Calculated properties

* CaLa2Pt3 (P4/mmm): r2SCAN meta-GGA electronic density of states near the Fermi level (within about 0.4 eV) 0.491 states/eV per atom, maximum phonon frequency at Γ (simulation cell) 210.3 cm^-1
* SnZn2Te2Se2 (P2): GGA-PBEsol mean atomic volume 27.9 Å^3/atom
* HfSiC2 (P63mc): r2SCAN meta-GGA effective mass of electrons 0.35 mₑ
* AuSc2Mg (P4/mmm): SCAN+rVV10 mean atomic volume 20.5 Å^3/atom
* Ca3GeO (Imma): SG4 mean atomic volume 20.6 Å^3/atom; vs experiment: Ca3GeO (Pm-3m): volume 21.14 Å³/atom (diffraction)
* CuSe (Pmmn), on the lattice of CuTe: r2SCAN+D3(BJ) (remark: without LO-TO splitting) highest optical phonon frequency at Γ 221 cm^-1; vs experiment: unstrained CuSe (hexagonal CuSe, P63/mmc): highest zone-centre phonon 262 cm⁻¹ (powder, micro-Raman spectroscopy)
* Ca3PF3 (P21/m): GAM effective mass of electrons 0.58 mₑ
* In4AsPSb2 (I-4): HSE06 hybrid DFT harmonic average of the effective mass of holes over crystal directions 0.078 mₑ, excess enthalpy over a mechanical mixture of I-42d In2AsSb and I-42d In2PSb 0.836 meV atom⁻¹
* CsVOBr3Cl (P1): rVV10 Hill shear modulus 5.64 GPa, isotropic Young's modulus in the Voigt–Reuss–Hill (VRH) scheme 14.81 GPa, Poisson's ratio (Hill) 0.312, longitudinal wave velocity of the polycrystalline aggregate 2.294 km/s, transverse sound velocity vt of the polycrystalline aggregate 1.199 km/s
* Cd6BeS7 (R3m): PET-MAD-S 1.6 (machine-learned potential) (remark: without LO-TO splitting) highest optical phonon frequency at Γ 629 cm^-1
* AuAg2Zn (I4/mmm), on the lattice of AuCu2Zn: r2SCAN+rVV10+SOC electronic density of states near the Fermi level (within about 0.2 eV) 0.235 states/eV per atom, Fermi velocity averaged over the Fermi surface 13.59 10⁵ m/s
* PtSc3O (Pm-3m): DFT-LDA softest optical mode frequency at q = 0 (negative if unstable) 95.45 cm^-1
* GaAsSe3Te (P1): r2SCAN meta-GGA maximum phonon frequency at Γ (simulation cell) 273.8 cm^-1
* Co3Ir5 (P4/mmm): r2SCAN meta-GGA total magnetic moment per atom 0.81 μB per atom
* ordered Cd0.75Hg0.25S (R3m): r2SCAN meta-GGA lattice constant a 4.167 Å, lattice parameter c 40.77 Å, crystal density 5.412 g/cc, average nearest-neighbour interatomic distance 2.548 Å
* Ta6CN5 (P-31m): PET-MAD-S 1.6 (machine-learned potential) formation energy from the elements -1.18 eV per atom
* NiMoTiHf (P4mm), fixed HfTiMoPd cell: vdW-DF3-opt2 theoretical energy band gap 0.00 eV
* Pb3CrSeTe3 (R3m): SevenNet-l3i5 (machine-learned potential) elastic constant C44 30.79 GPa, Poisson's ratio (Hill) 0.296, longitudinal wave velocity of the polycrystalline aggregate 2.934 km/s, transverse sound velocity vt of the polycrystalline aggregate 1.581 km/s, elastic Debye temperature θD 167.6 K
* MgBe4Se4Te (Imm2): HISS mean atomic volume 19.7 Å^3/atom
* Zn2Cd2S3Se (Cmm2): HSE06 hybrid DFT formation energy from the elements -0.84 eV per atom
* PtS (P42/m), [110] axis strained uniaxially by -3%: GFN1-xTB (tight binding) softest optical mode frequency at q = 0 (negative if unstable) 58.22 cm^-1
* Sn2HfS6 (R-3), P = 2 GPa: rVV10 softest optical mode frequency at q = 0 (negative if unstable) 17.61 cm^-1
* InZnSc2 (Fm-3m): HISS softest optical mode frequency at q = 0 (negative if unstable) 137.0 cm^-1
* CsIF6 (R-3m): HSE06 hybrid DFT effective mass of electrons 2.18 mₑ
* SnTaHf2 (Ama2): GGA-PBEsol formation energy from the elements -0.16 eV per atom
* wurtzite CdO (P63mc), [1-100] axis strained uniaxially by +1%: MACE-MPA-0 (machine-learned potential) strain-induced change in total energy 0.284 meV atom⁻¹, σ (uniaxial, tension positive) 0.536 GPa
* MoHgO4 (C2/c), +1.2% equibiaxial strain in (100): vdW-DF3-opt1 mean atomic volume 13.8 Å^3/atom; vs experiment: unstrained MoHgO4 (C2/c): volume 13.58 Å³/atom (diffraction)
* AlInGa4P4Sb2 (C2): rSCAN theoretical energy band gap 0.86 eV
* ZrPt3S3Se5 (Pm): rev-vdW-DF2 formation energy from the elements -0.67 eV per atom
* Al2In2P3Sb (R3m), +2% (11-20) biaxial strain, out-of-plane dimension fixed: PET-OMat-S (machine-learned potential) strain-induced change in total energy 8.720 meV atom⁻¹, mean in-plane normal stress in the tension-positive convention 2.615 GPa
* MnCaSi2O6 (R-3): HSE06 hybrid DFT theoretical energy band gap 3.46 eV
* SnMnNa2Te4 (P-4): PBEsol+DMFT max. long-lived d moment (PM state) 4.718 μB, largest unscreened (instantaneous) d-shell local moment 4.749 μB